Simulation summary

r²SCAN predicts that Zr2BiAs (P6_3/mmc) has an atomic volume of 23.1 Å³ per atom.

r²SCAN predicts that LiPd5Be3Ga (P4/mmm) has an atomic volume of 12.1 Å³ per atom.

r2SCAN+rVV10 gives Rb2WSe4 (Pnma) an atomic volume of 33.0 Å³ per atom.

GGA-PBE gives Li2OsPtB2 (Fdd2) an atomic volume of 12.7 Å³ per atom.

r²SCAN gives LuMgRh4Bi2 (R-3m) an atomic volume of 17.8 Å³ per atom.

r²SCAN predicts that CuNbO3 (C2/m) has an atomic volume of 13.8 Å³ per atom. Measurements on CuNbO3 (C2/m) find a volume of 13.54 Å³/atom (diffraction).

r2SCAN+rVV10 predicts that LiCuNb2Se4 (Pnnm) has an atomic volume of 17.6 Å³ per atom.

r²SCAN predicts that VCrB3 (Cmcm) has an atomic volume of 8.0 Å³ per atom.

r2SCAN+U predicts that K3MnO3 (P21/c) has an atomic volume of 18.1 Å³ per atom. Experiment gives it a volume of 18.13 Å³/atom (diffraction).

r²SCAN predicts that Ti3O (P-31m) has an atomic volume of 13.5 Å³ per atom. Experiment gives Ti3O (P-31c) a volume of 13.72 Å³/atom (diffraction).

r²SCAN gives LiRh2P2 (I4/mmm) an atomic volume of 14.6 Å³ per atom.

r2SCAN+U gives Li4CoFe3O8 (C2/m) an atomic volume of 9.1 Å³ per atom.

r²SCAN predicts that CsSbTeO6 (Imma) has an atomic volume of 14.9 Å³ per atom.

r²SCAN gives CePdP (P6_3/mmc) an atomic volume of 20.5 Å³ per atom.

r2SCAN+U gives cotunnite-type UO2 an atomic volume of 12.7 Å³ per atom. Experimentally, UO2 (Fm-3m) has a volume of 13.63 Å³/atom (diffraction).

r2SCAN+U predicts that Sr2CrWO6 double perovskite (I4/m) has an atomic volume of 12.7 Å³ per atom.

PBE0 predicts that Pb2ZnF6 (I4/mmm) has an atomic volume of 14.1 Å³ per atom.

r2SCAN+U gives SrMn4O8 (P-1) an atomic volume of 12.0 Å³ per atom.

r²SCAN gives K2Ni2(SeO3)3 (R3m) an atomic volume of 14.2 Å³ per atom.

r²SCAN predicts that CdInAsS (R3m) has an atomic volume of 27.1 Å³ per atom.

r²SCAN gives Bi2Mg2Si2O9 (Pbam) an atomic volume of 12.6 Å³ per atom.

r²SCAN predicts that Na3(CO3)F (I212121) has an atomic volume of 12.2 Å³ per atom.

r²SCAN predicts that MgSiAs2 (Pmc2_1) has an atomic volume of 23.5 Å³ per atom.

r²SCAN gives CrSeCl (P3m1) an atomic volume of 22.8 Å³ per atom.